monoclinic Fe₄Pt₃Pd₂ (C2/m, no. 12); HSE; calculated band gap: 0.00 eV
(010)-oriented orthorhombic MnPt₂Zn₈ surface (Immm, no. 71), 3.5-Å-thick slab; r²SCAN (remark: not the ground state); calculated band gap: 0.00 eV
Ir₃Si, film, in (101) orientation,, ca. 11 Å thick; HSE; calculated band gap: 0.00 eV
orthorhombic MnFe₃PtNi₃ (Imm2, no. 44); HISS; calculated band gap: 0.00 eV
orthorhombic Al₃Sb₂As (Cmcm, no. 63); HSE; calculated band gap: 0.00 eV
tetragonal Sc₄CuAuAg₆ (I4mm, no. 107); HSE; calculated band gap: 0.00 eV
(101̄0)-oriented trigonal Sr₂Ni₃ surface (P3̄m1, no. 164), 10.5-Å-thick slab; WC; calculated band gap: 0.00 eV
orthorhombic Nb₂N₃ (Pnma, no. 62); HSE; calculated band gap: 0.00 eV
La₂Ti₂O₇, film, in (110) orientation,, about 12 Å thick, orientation given in the ordered crystal's axes, with selenium in place of the outermost oxygen; HISS; calculated band gap: 4.35 eV
trigonal NiSe₂ (P3̄m1, no. 164), two-dimensional (2D) nanosheet, layer number N = 1; HSE06+D3(BJ); calculated band gap: 0.48 eV
double perovskite MgLa₂RhO₆; GGA-PBEsol; calculated band gap: 0.00 eV
CsNaPH (P3m1), (11-20) surface, 10.2 Å film; HSE; calculated band gap: 1.51 eV
(010)-oriented orthorhombic AgGaS₂ surface, 4.0-Å-thick slab; HISS; calculated band gap: 3.98 eV [observed: AgGaS2 (Pna21): band gap 2.7 eV (nanostructure, 295 K, optical absorption)]
orthorhombic IrB₂ (Pmmn, no. 59); r²SCAN; calculated band gap: 0.00 eV
(100)-oriented monoclinic Ti₂Mo₃ surface (C2/m, no. 12), 19.0-Å-thick slab; WC; calculated band gap: 0.00 eV
orthorhombic SnS (Cmc2₁, no. 36), two-dimensional (2D) nanosheet, 3-layer slab; HISS; calculated band gap: 1.97 eV [observed: SnS (orthorhombic monolayer, Pnma): optical gap 1.4 eV (monolayer, UV-visible absorption)]
AgAu5Ge2 (Amm2); GGA-PBEsol; calculated band gap: 0.00 eV
BaAg2SiS2Te2 (C2); HSE; calculated band gap: 1.72 eV
(010)-oriented monoclinic Sn₅S₆ surface (C2/m, no. 12), 5.6-Å-thick slab; BEEF-vdW; calculated band gap: 0.00 eV
monoclinic GaB₂As₃ (Cm, no. 8); r2SCAN0; calculated band gap: 1.97 eV
monoclinic Nb₁₀CuRh (C2/m, no. 12); r2SCAN+SOC; calculated band gap: 0.00 eV
(112̄0)-oriented hexagonal TaFeB₄ surface (P6/mmm, no. 191), 9.3-Å-thick slab; GGA-PBEsol; calculated band gap: 0.00 eV
(101̄0)-oriented trigonal Ba₂MgF₆ surface (P3̄m1, no. 164), 9.9-Å-thick slab; HSE; calculated band gap: 6.75 eV
PdNi5 (P-6m2); vdW-DF-C09; calculated band gap: 0.00 eV
tetragonal Ba₂InO₃Br (P4/nmm, no. 129); N12-SX; calculated band gap: 3.26 eV
(010)-oriented orthorhombic Rb₂Au₂SeTe surface (Amm2, no. 38), 10.5-Å-thick slab; HSEsol (remark: doubtful: the cells may differ in a second way, such as a distortion that only some of them made, so their differences needn't come from the stated change); calculated band gap: 2.39 eV
(101̄0)-oriented rhombohedral Ba₂NF surface (R3̄m, no. 166), 3.4-Å-thick slab; r²SCAN (remark: doubtful: the gap is so narrow that the bands may be crossed or inverted); calculated band gap: 0.07 eV
Ta₅Nb₂Ni₆, film, in (101̄1) orientation,, about 8 Å thick, orientation given in the ordered crystal's axes, with molybdenum in place of the outermost niobium; HSE; calculated band gap: 0.00 eV
(110)-oriented tetragonal Y₂SiS surface (I4₁/amd, no. 141), 9.9-Å-thick slab; MS-PBEl; calculated band gap: 0.00 eV
Ba4N4ClF (C2); HSE; calculated band gap: 0.00 eV
(110)-oriented orthorhombic CsAu₂P surface (Cmcm, no. 63), 8.7-Å-thick slab; GAM; calculated band gap: 0.70 eV
(112̄0)-oriented trigonal Li₆NCl₃ surface (P3̄m1, no. 164), 5.4-Å-thick slab; HSE; calculated band gap: 2.58 eV